Lattice constant a: theory against experiment

MgSnF6 (R-3): calculated: DFT-HSE06 5.432 Å | measured: 5.31 Å (LiSbF6 type)
PdPtF6 (R-3): calculated: DFT-r2SCAN 5.033 Å; DFT-PBE 5.264 Å; DFT-PBEsol 5.043 Å | measured: 5.04 Å (LiSbF6 type); 5.038 Å (diffraction)
Gd3CuSiS7 (P63): calculated: PBE+U 10.02 Å | measured: 9.946 Å (hexagonal); 9.93 Å (hexagonal)
cubic KOsO3: calculated: DFT-r2SCAN 3.882 Å | measured: 3.896 Å (300 K, synchrotron single-crystal X-ray diffraction)